First-principles data

When Ta (bcc, Im-3m) is measured, the mean surface energy is 2.9 J/m² (value for 0 K). We ran DFT-PBEsol on the (110) facet of body-centered cubic Ta (18.6 Å slab) and found that its specific surface energy is 2.6 J/m2.

In experiments on Mo0.5W0.5S2 (alloy, P63/mmc), the band gap is 1.4 eV (photoluminescence at ambient conditions). We ran DFT-PBE on hexagonal ordered Mo0.5W0.5S2 (P-6m2, #187) and found that its theoretical widest gap in the density of states around E_F is 0.909 eV and its theoretical HOMO-LUMO energy gap ΔE_HL is 0.909 eV.